- YPd2GaSi [P4/nmm]: r2SCAN meta-GGA (remark: metallic, and in good metals electrons carry most of the heat) bulk over shear modulus 3.09, longitudinal sound speed 5.00 km/s, transverse sound speed 2.38 km/s, mean sound speed 2.67 km/s, Debye temperature 306 K, minimum lattice thermal conductivity 0.80 W/(m K)
- MgAs2 [I4122]: r2SCAN meta-GGA bulk over shear modulus 2.08, longitudinal sound speed 4.18 km/s, transverse sound speed 2.26 km/s, mean sound speed 2.53 km/s, Debye temperature 260 K, minimum lattice thermal conductivity 0.58 W/(m K)
- Y2CoC [Immm]: r2SCAN+rVV10 (remark: metallic, and in good metals electrons carry most of the heat) bulk over shear modulus 1.75, longitudinal sound speed 4.95 km/s, transverse sound speed 2.82 km/s, mean sound speed 3.14 km/s, Debye temperature 342 K, minimum lattice thermal conductivity 0.79 W/(m K)
- La2Ir2Ga3 [C2/m]: r2SCAN meta-GGA (remark: metallic, and in good metals electrons carry most of the heat) bulk over shear modulus 2.99, longitudinal sound speed 3.94 km/s, transverse sound speed 1.89 km/s, mean sound speed 2.13 km/s, Debye temperature 231 K, minimum lattice thermal conductivity 0.57 W/(m K)
- BiPtScO6 [P42nm]: r2SCAN meta-GGA bulk over shear modulus 2.44, longitudinal sound speed 5.95 km/s, transverse sound speed 3.06 km/s, mean sound speed 3.43 km/s, Debye temperature 443 K, minimum lattice thermal conductivity 1.3 W/(m K)
- CuCrO2 [R-3m]: r2SCAN+U bulk over shear modulus 2.84, longitudinal sound speed 6.74 km/s, transverse sound speed 3.30 km/s, mean sound speed 3.71 km/s, Debye temperature 498 K, minimum lattice thermal conductivity 1.5 W/(m K)
- Ag2CuF4 [C2/m]: r2SCAN meta-GGA bulk over shear modulus 5.19, longitudinal sound speed 3.64 km/s, transverse sound speed 1.43 km/s, mean sound speed 1.62 km/s, Debye temperature 205 K, minimum lattice thermal conductivity 0.66 W/(m K)
- Rb3ZnBr5 [Pnma]: r2SCAN+rVV10 bulk over shear modulus 1.99, longitudinal sound speed 2.63 km/s, transverse sound speed 1.44 km/s, mean sound speed 1.61 km/s, Debye temperature 147 K, minimum lattice thermal conductivity 0.29 W/(m K)
- Sc2InSe [R-3m]: r2SCAN meta-GGA (remark: metallic, and in good metals electrons carry most of the heat) bulk over shear modulus 1.94, longitudinal sound speed 4.89 km/s, transverse sound speed 2.70 km/s, mean sound speed 3.01 km/s, Debye temperature 318 K, minimum lattice thermal conductivity 0.72 W/(m K)
- Sc5CoCu4 [P4/mmm]: r2SCAN meta-GGA (remark: metallic, and in good metals electrons carry most of the heat) bulk over shear modulus 2.08, longitudinal sound speed 5.43 km/s, transverse sound speed 2.94 km/s, mean sound speed 3.28 km/s, Debye temperature 382 K, minimum lattice thermal conductivity 0.96 W/(m K)
- KSb2Se4 [P-1]: r2SCAN+rVV10 bulk over shear modulus 2.19, longitudinal sound speed 2.62 km/s, transverse sound speed 1.39 km/s, mean sound speed 1.56 km/s, Debye temperature 151 K, minimum lattice thermal conductivity 0.32 W/(m K)
- Gd2O2(CO3) [Cmcm]: r2SCAN meta-GGA bulk over shear modulus 2.50, longitudinal sound speed 5.56 km/s, transverse sound speed 2.84 km/s, mean sound speed 3.18 km/s, Debye temperature 407 K, minimum lattice thermal conductivity 1.2 W/(m K)
- La6SiP2Te3 [C2/m]: r2SCAN+rVV10 (remark: metallic, and in good metals electrons carry most of the heat) bulk over shear modulus 1.77, longitudinal sound speed 4.44 km/s, transverse sound speed 2.52 km/s, mean sound speed 2.80 km/s, Debye temperature 265 K, minimum lattice thermal conductivity 0.53 W/(m K)
- ThMn2Si2 [I4/mmm]: r2SCAN meta-GGA (remark: metallic, and in good metals electrons carry most of the heat) bulk over shear modulus 1.35, longitudinal sound speed 5.30 km/s, transverse sound speed 3.23 km/s, mean sound speed 3.57 km/s, Debye temperature 408 K, minimum lattice thermal conductivity 0.97 W/(m K)
- delafossite AgRhO2 [R-3m]: r2SCAN meta-GGA bulk over shear modulus 4.19, longitudinal sound speed 5.23 km/s, transverse sound speed 2.23 km/s, mean sound speed 2.52 km/s, Debye temperature 321 K, minimum lattice thermal conductivity 0.99 W/(m K)
- Ca3Co2O6 [C2/c]: r2SCAN+U bulk over shear modulus 2.10, longitudinal sound speed 7.20 km/s, transverse sound speed 3.89 km/s, mean sound speed 4.34 km/s, Debye temperature 578 K, minimum lattice thermal conductivity 1.7 W/(m K); vs observed: Ca3Co2O6 (R-3c): Debye temperature 415 K (single crystal, calorimetric, relaxation calorimetry)